Calculated properties

In5As4Sb (I-4m2)
functional: r²SCAN
bulk modulus B0: 54 GPa

SnIn2CdO6 (No. 146), +3% uniaxial deformation along [1-100]
functional: r²SCAN
static dielectric constant κ: 12.6

Zn3Hg2S3Te2 (No. 160)
functional: HSE06
mean atomic volume: 25.8 A^3/atom

Al2InNSb2 (No. 8), using the InGa2NSb2 cell parameters
functional: PET-OMat-S (machine-learned potential)
remark: without LO-TO splitting
highest phonon wavenumber at q = 0 (without LO–TO splitting): 606 cm^-1

CdMg3O4 (No. 47), -0.75% uniaxial deformation along [100]
functional: r2SCAN+D3(BJ)
energy difference ΔE with respect to the unstrained lattice: 0.494 meV atom⁻¹
uniaxial stress (tension positive): -2.071 GPa

AgAuCs4As2 (No. 12)
functional: PBEsol
remark: without LO-TO splitting
highest phonon wavenumber at q = 0 (without LO–TO splitting): 216 cm^-1

AgK2As (No. 63)
functional: PBEsol
remark: doubtful
average high-frequency dielectric constant: 7.189
directionally averaged long-wavelength refractive index: 2.681

SiO2 (No. 182), +1.6% uniaxial deformation along [0001]
functional: HSE06
mean atomic volume: 16.0 A^3/atom
measured: unstrained SiO2 (P3221): volume 12.56 Å³/atom (diffraction)

SnRbP (No. 156)
functional: HSE06
computed smallest valence-to-conduction band gap at the same k-point: 1.182 eV

TiZr2 (I4/mmm)
functional: r²SCAN
density: 5.920 g/cm³
average nearest-neighbor distance ⟨dNN⟩: 3.017 Å
unit cell dimension a: 3.023 Å
c-axis lattice parameter: 14.14 Å
mean distance between the titanium site and the 12 closest atoms: 3.019 Å

La3RhAl3Sn2 (P-62m)
functional: r²SCAN
intrinsic resistivity at 300 K: 59.4 μΩ-cm

CGe3Si6 (Imm2)
functional: PET-OMAD-S (machine-learned potential)
mean atomic volume: 18.7 A^3/atom

AlCa2NaS4 (No. 121)
functional: LDA
remark: doubtful: it includes the strain energy of another functional's geometry
ΔEf: -1.64 eV per atom

AlGa3P2As2 (No. 42), +5.4% [010]/[001] shear strain
functional: r²SCAN
average nearest-neighbor distance ⟨dNN⟩: 2.376 Å
shortest Ga–neighbor distance in the first coordination shell: 2.355 Å
longest center-to-vertex distance in the Ga coordination polyhedron: 2.468 Å

ZnHg2CdS4 (No. 156)
functional: CAM-B3LYP
computed band gap: 3.77 eV

MoAs2 (C2/m)
functional: MACE-MPA-0 (machine-learned potential)
remark: without LO-TO splitting
highest phonon wavenumber at q = 0 (without LO–TO splitting): 254 cm^-1

TiRhAs (F-43m)
functional: OFR2
mean atomic volume: 16.6 A^3/atom
measured: TiRhAs (Pnma): volume 14.88 Å³/atom (diffraction)

L12 Ni3Fe (Pm-3m)
functional: LDA
ΔEf: -0.06 eV per atom

LaScO3 (P-6m2)
functional: r²SCAN
directional harmonic mean hole mass ⟨1/mh*⟩⁻¹: 1.553 m_e

WNb3O8 (No. 221), +1.6% uniaxial deformation along [111]
functional: LDA
computed band gap: 0.00 eV

B2 PdCu (Pm-3m)
functional: HSE06
remark: without LO-TO splitting
highest phonon wavenumber at q = 0 (without LO–TO splitting): 208 cm^-1

CoFeSrSi2 (No. 119), biaxially strained by +0.75% in the (001) plane
functional: PBEsol+DMFT
highest long-lived on-site d-electron moment in the paramagnetic (PM) phase: 0.300 μB
maximum equal-time d-shell moment: 1.704 μB
mass enhancement m*/m: 1.325

Al5AsSb4 (No. 160)
functional: r²SCAN
mean atomic volume: 28.2 A^3/atom

Tl4IrO4 (C2/m)
functional: vdW-DF-C09
net magnetic moment μ: 0.27 μB per atom